Formula & Symmetry & Case & Functional & Remark & Result & measured \\
\hline
orthorhombic Ag$_{2}$HgSnS$_{2}$Se$_{2}$ & Fmm2, #42 & -2.4% biaxial strain in the (001) plane & PET-OMAD-S (machine-learned potential) & without LO-TO splitting & highest-frequency Γ mode without LO–TO splitting 312 cm^-1 & - \\
rhombohedral LiCaRuGa$_{3}$ & R3m, #160 & -1.5% biaxial strain in the (0001) plane & HISS+SOC & - & density of states within about 0.2 eV of the Fermi energy 0.364 states/eV per atom; E$_{strain}$ 3.746 meV atom⁻¹; half-trace of the in-plane stress tensor (compression negative) -2.407 GPa & - \\
Hf3Nb5Ru4 & I4/mmm & +2% uniaxial strain along [001] & vdW-DF & - & density of states within about 0.4 eV of the Fermi energy 0.815 states/eV per atom & - \\
hexagonal Ti$_{2}$CuAg$_{3}$ & P$\bar{6}$m2, #187 & - & EAM (force field) & - & lowest zone-center optical phonon frequency (negative if imaginary) -40.09 cm^-1 & - \\
monoclinic AgCu$_{2}$Al$_{2}$ & Cm, #8 & - & r²SCAN & - & electron-phonon coupling strength λ 0.307; electron MFP at 300 K 20.49 nm & - \\
Cu5Sn & R32 & - & SOGGA & - & density of states within about 0.2 eV of the Fermi energy 0.282 states/eV per atom & - \\
SrAgZn2Ga & Imm2 & - & r²SCAN & - & ρ 6.260 g/cc; mean nearest-neighbour distance 2.722 Å; lattice parameter along the a axis 4.528 Å; lattice parameter b 4.581 Å; length of lattice vector c 10.13 Å; ⟨d⟩ from the Ag site to its 4 NNs 2.608 Å & - \\
VFe4Pd & F-43m & - & WC & doubtful & density of states within about 0.2 eV of the Fermi energy 1.043 states/eV per atom; near-E$_{F}$ spin polarization -15.46 %; highest spin moment of any atom 2.031 μ_B & - \\
TaCo2As2 & P-3m1 & - & r²SCAN & - & density of states within about 0.2 eV of the Fermi energy 0.591 states/eV per atom & - \\
Ba2CuTeO6 & I4/mmm & - & r²SCAN & - & lowest zone-center optical phonon frequency (negative if imaginary) 38.95 cm^-1 & - \\
GaN & R3m & at 5 GPa & r²SCAN & without LO-TO splitting & highest-frequency Γ mode without LO–TO splitting 744 cm^-1 & GaN (F-43m) at ambient pressure: highest zone-centre phonon 552 cm⁻¹ \\
Ba2TlTaO6 & Fm-3m & -0.8% uniaxial strain along [001] & r²SCAN & without LO-TO splitting & highest-frequency Γ mode without LO–TO splitting 811 cm^-1 & - \\
Li2SrTiO4 & I-42m & - & PBEsol+D3(BJ) & - & volume 11.4 Å³/atom & - \\
Co3RhSi8 & P422 & - & r²SCAN & - & ρ 5.618 g/cc; mean nearest-neighbour distance 2.365 Å; lattice parameter along the a axis 5.480 Å; length of lattice vector c 4.965 Å; average distance from Co to its 10 nearest neighbors 2.409 Å; average distance from Rh to its 10 nearest neighbors 2.487 Å & - \\
orthorhombic Cu$_{2}$HgZrSe$_{2}$Te$_{2}$ & Fmm2, #42 & - & PET-OMAD-S (machine-learned potential) & - & volume 26.4 Å³/atom & - \\
tetragonal RuPb$_{2}$ & I4/mcm, #140 & at 6 GPa & PBEsol & - & volume 20.3 Å³/atom & - \\
InSe2 & C2/m & - & HSE06+D3(BJ) & - & calculated VBM–CBM gap 0.90 eV & - \\
AlLaSn & P4/nmm & - & optB86b-vdW & - & volume 26.6 Å³/atom & - \\
tetragonal Mg$_{2}$Cd$_{2}$ZnSe$_{5}$ & I$\bar{4}$m2, #119 & - & PET-MAD-S 1.6 (machine-learned potential) & - & lowest zone-center optical phonon frequency (negative if imaginary) 38.33 cm^-1; direction-averaged lattice contribution to the thermal conductivity at 300 K 5.808 W/m-K; κ$_{lat}$ ⊥ c at 300 K 6.842 W/m-K; direction-averaged lattice contribution to the thermal conductivity at 300 K with every element isotopically pure 6.009 W/m-K & - \\
tetragonal K$_{2}$TeBr$_{6}$ & I4/m, #87 & - & PBEsol & without LO-TO splitting & highest-frequency Γ mode without LO–TO splitting 195 cm^-1 & - \\
orthorhombic Hf$_{3}$TiC$_{2}$N$_{2}$ & Cmmm, #65 & - & r²SCAN & - & intrinsic resistivity at 300 K 18.7 μΩ·cm & - \\
tetragonal ScAl$_{2}$N$_{3}$ & I$\bar{4}$m2, #119 & -1% uniaxial strain along [001] & r²SCAN & - & lattice parameter along the a axis 3.214 Å; length of lattice vector c 13.56 Å; ρ 3.342 g/cc; mean nearest-neighbour distance 1.940 Å; minimum distance from Al to its nearest neighbors 1.913 Å; maximum first-shell bond length around aluminum 1.916 Å & - \\
cubic Zn$_{3}$Ge & Pm$\bar{3}$m, #221 & on the lattice of Cu3Ge & PBEsol & - & density of states within about 0.2 eV of the Fermi energy 0.255 states/eV per atom; ⟨v$_{F}$⟩ 14.49 10⁵ m/s; Drude ħω_p (rms average over x, y and z) 11.23 eV; ⟨ρλ⟩ (orientational average) 6.164 10⁻¹⁶ Ω m² & - \\
monoclinic Ga$_{4}$Se$_{5}$S & Cm, #8 & - & LDA & doubtful & hole effective mass (harmonic mean over directions) 0.736 m_e & - \\